compound & space group & theory & atomic volume [Å3/atom] & lab value \\
\hline
zinc-blende cadmium(II) sulfide & - & r²SCANh & 25.3 & volume 24.81 Å³/atom (diffraction) \\
MnO$_3$Tc & R32 & r²SCAN+U & 11.3 & - \\
CuMn$_2$O$_6$Sr & C2/m & GGA-PBE & 13.2 & - \\
BeCO$_3$ (beryllium carbonate) & Pma2 & PBE0 & 10.2 & - \\
SrIr2 & Fd-3m & r²SCAN & 19.0 & - \\
Y2Rh3Si5 & Ibam & r²SCAN & 16.3 & - \\
CaLi$_2$O$_7$Ta$_2$ & I4/mmm & r²SCAN+rVV10 & 11.5 & - \\
Br$_6$LuRb$_3$ & R$\bar{3}$c & GGA-PBE & 41.7 & - \\
Br$_6$InLi$_2$Sc & Cmc2$_1$ & r²SCAN+rVV10 & 26.9 & - \\
LaTeI & Pnma & r²SCAN+D4 & 39.0 & - \\
Rb$_3$TaTe$_4$ & I$\bar{4}$3m & r²SCAN & 43.6 & - \\
Be$_4$TeZr$_3$ & P$\bar{6}$m2 & r²SCAN & 16.3 & - \\